Volume: theory against experiment

### Pb3AlF9·H2O (P-1)
| source | value | notes |
|---|---|---|
| r2SCAN | 12.91 Å³/atom | calculated |
| r2SCAN+rVV10 | 12.62 Å³/atom | calculated |
| expt. | 13.00 Å³/atom | diffraction |

### TiO(SO4) (Pnma)
| source | value | notes |
|---|---|---|
| HSEsol | 13.41 Å³/atom | calculated |
| CHGNet 0.3.0 (machine-learned potential) | 14.08 Å³/atom | calculated |
| PBE | 14.15 Å³/atom | calculated |
| r2SCAN | 13.73 Å³/atom | calculated |
| MACE-MPA-0+D3(BJ) (machine-learned potential) | 14 Å³/atom | calculated |
| HSE06 | 13.66 Å³/atom | calculated |
| TPSS | 14.07 Å³/atom | calculated |
| PBEsol | 13.74 Å³/atom | calculated |
| expt. | 12.95 Å³/atom | 298 K, diffraction |

### Ca(SCN)2·4H2O (P3221)
| source | value | notes |
|---|---|---|
| r2SCAN+rVV10 | 11.66 Å³/atom | calculated |
| expt. | 12.19 Å³/atom | 293 K, diffraction |

### UPt (Cmcm)
| source | value | notes |
|---|---|---|
| r2SCAN | 22.9 Å³/atom | calculated |
| expt. | 21.93 Å³/atom | diffraction |

### tetradymite (Bi2Te2S) (R-3m)
| source | value | notes |
|---|---|---|
| vdW-DF2 | 36.25 Å³/atom | calculated |
| SevenNet-l3i5+D3(BJ) (machine-learned potential) | 30.36 Å³/atom | calculated |
| MACE-MPA-0+D3(BJ) (machine-learned potential) | 30.93 Å³/atom | calculated |
| PBEsol+D3(BJ) | 29.49 Å³/atom | calculated |
| BEEF-vdW | 34.17 Å³/atom | calculated |
| r2SCAN+rVV10+SOC | 31.69 Å³/atom | calculated |
| LDA | 30.15 Å³/atom | calculated |
| r2SCAN+rVV10 | 31.93 Å³/atom | calculated |
| expt. | 32.29 Å³/atom | diffraction |
| expt. | 32.48 Å³/atom | diffraction |

### EuIn4 (C2/m)
| source | value | notes |
|---|---|---|
| MACE-MPA-0 (machine-learned potential) | 28.04 Å³/atom | calculated |
| PBEsol | 26.36 Å³/atom | calculated |
| PBE | 28.34 Å³/atom | calculated |
| r2SCAN | 27.82 Å³/atom | calculated |
| expt. | 27.29 Å³/atom | diffraction |

### Sr4Mn3O8Cl2 (I4/mmm)
| source | value | notes |
|---|---|---|
| r2SCAN | 14.11 Å³/atom | calculated |
| r2SCAN+U | 14.18 Å³/atom | calculated |
| r2SCAN+U+rVV10 | 13.92 Å³/atom | calculated |
| expt. | 14.16 Å³/atom | diffraction |

### rock-salt SrS (Fm-3m)
| source | value | notes |
|---|---|---|
| r2SCAN+D3(BJ)-ATM | 27.21 Å³/atom | calculated |
| PBE | 27.85 Å³/atom | calculated |
| LDA | 25.84 Å³/atom | calculated |
| r2SCAN | 27.63 Å³/atom | calculated |
| PBEsol | 26.68 Å³/atom | calculated |
| PET-OMAD-S (machine-learned potential) | 26.59 Å³/atom | calculated |
| revPBE | 28.55 Å³/atom | calculated |
| BEEF-vdW | 28.22 Å³/atom | calculated |
| expt. | 27.26 Å³/atom | diffraction |
| expt. | 27.27 Å³/atom | diffraction |
| expt. | 27.14 Å³/atom | diffraction |